NaSnO(AsO4) (C2/c) by HSE06 hybrid DFT → calculated band gap 4.24 eV
Sn15RuTe16 (R3m) by HSE06 hybrid DFT → calculated band gap 0.00 eV
BaLaSn (I4/mmm) by r2SCAN meta-GGA → calculated band gap 0.00 eV
NaTa3O8 (Ibam) by HSE06 hybrid DFT → calculated band gap 4.27 eV
La4O4Se3 (Amm2) by HSEsol → calculated band gap 2.34 eV; vs experimental value: optical gap 1.9 eV (roughly, at an unstated temperature, by diffuse reflectance)
NiAs-type barium oxide (P6_3/mmc) by r2SCAN meta-GGA → calculated band gap 2.90 eV; vs experimental value: BaO (Fm-3m): band gap 4.2 eV (single crystal)
BaCoO2 (P3_121) by HSE06 hybrid DFT → calculated band gap 2.61 eV
Na5AgGe2S7 (C2/c) by DD-r²SCANH with spin-orbit coupling → calculated band gap 3.80 eV
Ra2NdTaO6 (Fm-3m) by DD-r²SCANH (remark: 4f levels left out) → calculated band gap 5.85 eV
LiCaBi (Pnma) by HSE06 hybrid DFT → calculated band gap 1.04 eV
CeHf2N4 (Pnma) by r2SCAN meta-GGA → calculated band gap 0.36 eV
Li3MgMnN3 (R-3) by HSE06 hybrid DFT → calculated band gap 2.98 eV
Ca16TiSi7O32 (P1) by HSE06 hybrid DFT → calculated band gap 6.43 eV
Ba8CdSn7O16 (Cm) by r²SCANh → calculated band gap 1.77 eV
Cu2CdSnTe2S2 (C2) by HSE06 hybrid DFT → calculated band gap 0.87 eV
Mg2HgTe3 (Cc) by HSE06 hybrid DFT → calculated band gap 2.08 eV
Li2IrIn (F-43m) by DFT (PBEsol) → calculated band gap 0.00 eV
Cd2SnSiP4 (I-4) by HSE06 hybrid DFT → calculated band gap 1.96 eV
Sc15InW16N48 (R3) by r²SCANh → calculated band gap 2.46 eV
Pt4SeS3 (P-4m2) by HSE06 hybrid DFT → calculated band gap 1.58 eV
CaLu2Co9 (R-3m) by r2SCAN meta-GGA → calculated band gap 0.00 eV
Cd2In2Se5 (R3m) by HSE06 hybrid DFT → calculated band gap 0.00 eV
K2HgSnSe4 (I-42m) by HSE06+D3 → calculated band gap 2.51 eV; vs experimental value: K2HgSnSe4 (tetragonal): band gap 2.01 eV
Bi2Ga4O9 (Pbam) by DD-RSH-CAM with spin-orbit coupling → calculated band gap 5.07 eV; vs experimental value: band gap 2.75 eV (powder)